First-principles data

## Sr2Sc3InO8 (Cm)
PBEsol results
static k value: 21.8

## gold(II) sulfate (I-4, tetragonal)
r2SCAN results
cell volume per atom: 13.4 Å3/atom
observed: AuSO4 (Pbca): volume 14.71 Å³/atom (diffraction)

## V2MoO8 (Cmm2), -2.25% uniaxial strain along [010], other dimensions held
HSE12 results
theoretical energy band gap: 2.68 eV

## ScMoSnN (P63mc)
MACE-MPA-0 (machine-learned potential) results
bulk elastic modulus: 121 GPa